Computed values

compound, space group, case, method, remark, result, measured
HfNbNO3, No. 4, -, r2SCAN meta-GGA, doubtful, effective mass of electrons 1.92 mₑ, -
LiLaV2O7, No. 119, uniaxial [110] strain of +2%, DFT (PBEsol), doubtful: the gap is so narrow that the bands may be inverted, hole effective mass m_h* harmonically averaged over directions 1.401 mₑ, -
Cd2Zn6S7Se, No. 8, -, PET-MAD-S 1.6 (machine-learned potential), -, volume 21.4 Å3/atom, -
In4AsSb3, No. 156, -, PBE+D3(BJ), -, volume 33.7 Å3/atom, -
LiVO2, No. 141, uniaxial [110] strain of -1.2%, DFT (PBE), -, calculated bandgap energy 0.00 eV, -
3R-tungsten disulphide, No. 160, uniaxial [11-20] strain of +1.6%, MACE-MPA-0+D3(BJ) (machine-learned potential), -, volume 17.9 Å3/atom, unstrained WS2 (R3m): volume = 17.74 Å³/atom (diffraction)
B6As5N, No. 157, -, MACE-MPA-0+D3(BJ) (machine-learned potential), -, c44 69.45 GPa; Voigt-Reuss-Hill Poisson ratio ν_VRH 0.265; polycrystalline P-wave velocity 7.213 km/s; polycrystalline transverse sound velocity 4.078 km/s; Debye characteristic temperature from elastic data 582.1 K, -
Ge3Si5, No. 25, "under biaxial strain of +4.5% in the (001) plane, other dimensions fixed", DFT (PBEsol), without LO-TO splitting, ω_max(Γ) 427 cm⁻¹, -